Simulation summary

* Cr3Ge [Pm-3n], +0.5% uniaxial strain along [111]: LDA density of states N(E) averaged over approximately E_F ± 0.2 eV 0.753 states/eV per atom
* BiTlF6 [Fm-3m], -1.2% uniaxial strain along [001]: HSE theoretical band gap 3.39 eV
* Ti2Ga3 [Cmcm]: SevenNet-0 (machine-learned potential) volume 16.3 Å³/atom [experimental value: Ti2Ga3 (P4/m): volume 15.84 Å³/atom (diffraction)]
* uranium borocarbide (UBC) [Cmcm], +2.4% biaxial strain in the (001) plane: PET-OMat-S (machine-learned potential) softest optical mode frequency at q = 0 (negative if unstable) 114.0 1/cm
* Zr2BP [Cmcm]: PET-OMat-S (machine-learned potential) bulk modulus K 128 GPa
* Mn2Co3Sn [Cmmm]: GGA-PBEsol density of states N(E) averaged over approximately E_F ± 0.2 eV 0.479 states/eV per atom, spin polarization ratio near the Fermi energy 92.44 %, highest spin magnetic moment among all atomic sites 2.971 μB
* DyAgSe2 [R-3m]: HISS (remark: doubtful: the run may have ended in a false, metastable or unconverged electronic or spin state) theoretical band gap 0.00 eV
* AuSnBi [P-43m]: HISS theoretical band gap 0.00 eV
* Ba3EuTi4O10 [I4/mmm]: HISS volume 13.9 Å³/atom
* Ni2ZrSnO6 [R3], spins alternating (0001) planes: HSE (remark: doubtful: it includes the strain energy of another functional's geometry) total energy minus that of the run with ferromagnetic starting moments -13.89 meV per Ni atom
* Ca3AsClBr2 [P4/mmm]: GGA-PBEsol harmonic mean of the directional hole effective masses 0.350 m₀
* La2Ir3PdSi4 [P-4m2]: HSEsol density of states N(E) averaged over approximately E_F ± 0.2 eV 0.480 states/eV per atom
* ZrSnPtSe6 [P3m1], +2% biaxial strain in the (0001) plane: LDA density of states N(E) averaged over approximately E_F ± 0.2 eV 0.189 states/eV per atom, strain energy 7.852 meV per atom, direction-averaged in-plane stress σ_ip (positive for tension) 2.774 GPa
* Cu2InGaTe4 [I-42m]: PET-OMat-S (machine-learned potential) (remark: without LO-TO splitting) highest Γ-point phonon frequency 201 1/cm
* CsSiS3 [P-1]: LDA (remark: doubtful) harmonic mean of the directional hole effective masses 1.440 m₀
* In2GaAlSb4 [Amm2]: r²SCAN softest optical mode frequency at q = 0 (negative if unstable) 35.17 1/cm
* RbBeAs [P6_3/mmc], on the lattice of RbBeP: PET-OMAD-S (machine-learned potential) C44 24.08 GPa, ν (Hill average) 0.223, polycrystalline longitudinal sound velocity 4.851 km s⁻¹, aggregate shear-wave velocity V_S 2.895 km s⁻¹, Debye characteristic temperature from elastic data 342.0 K
* Mg3VRh4 [R-3m]: GGA-PBEsol enthalpy of formation -0.46 eV atom⁻¹
* Ti4CoCu [P4/mmm], +1% biaxial strain in the (110) plane, other dimensions held: GGA-PBEsol mean distance to the closest neighbouring atom 2.620 angstrom, shortest Co–neighbor distance in the first coordination shell 2.552 angstrom, distance from cobalt to the furthest atom in its first coordination sphere 2.569 angstrom
* ordered Hf0.75Ti0.25S2, free-standing 2D crystal, on the lattice of Hf3TiSe8: HSE ionization potential 7.16 eV
* MoPd3 [P6_3/mmc]: HSE (remark: without LO-TO splitting) highest Γ-point phonon frequency 240 1/cm
* Cu2VAlO4 [P-3m1]: CHGNet 0.3.0 (machine-learned potential) C44 14.57 GPa, ν (Hill average) 0.385, polycrystalline longitudinal sound velocity 5.966 km s⁻¹, aggregate shear-wave velocity V_S 2.576 km s⁻¹, Debye characteristic temperature from elastic data 390.5 K
* BaAg2SiS3Se [P1]: r²SCAN median optical transition energy 6.001 eV
* CaAuAs [P-6m2]: RPA@r2SCAN enthalpy of formation -0.84 eV atom⁻¹